Computed values

triclinic LiBrO3·H2O (P1) was studied in HSE06, where its theoretical min. direct gap equals 5.50 eV.
Within HSE06, monoclinic BaTi(AsO4)2 (C2/m) is found to have a theoretical min. direct gap of 4.37 eV.
orthorhombic Na2Ca3AuSb3 (Amm2) was studied in HSE06, where its theoretical min. direct gap equals 1.00 eV and its volumetric mass density equals 4.93 g/cc.
Within HSE06, hexagonal SrAgAs (P63/mmc) is found to have a theoretical min. direct gap of 0.36 eV.
orthorhombic Zn2PCl (Pna21) was studied in r2SCAN, where its theoretical min. direct gap equals 2.55 eV.
orthorhombic AgHg2AsBr2 (Pna21) was studied in r2SCAN, where its theoretical min. direct gap equals 0.74 eV.
TiSb2O5 (Imm2) was studied in r2SCAN+rVV10, where its theoretical min. direct gap equals 2.05 eV.
orthorhombic YSeCl (Pnma) was studied in HSE06, where its theoretical min. direct gap equals 3.89 eV.
Within HSE06, RbAgBr2 (Cmcm) is found to have a theoretical min. direct gap of 3.25 eV.
cubic Ge7Si (P-43m) was studied in HSE06, where its theoretical min. direct gap equals 1.12 eV.
Within HSE06, monoclinic Pb2SnF6 (P2/c) is found to have a theoretical min. direct gap of 4.47 eV and a theoretical band gap in the presence of spin-orbit coupling of 4.12 eV.
HoVO4 (I41/a) was studied in PBEsol (remark: 4f levels left out), where its theoretical min. direct gap equals 2.70 eV. Experiment gives HoVO4 (I41/amd) a band gap of 3.79 eV (optical absorption).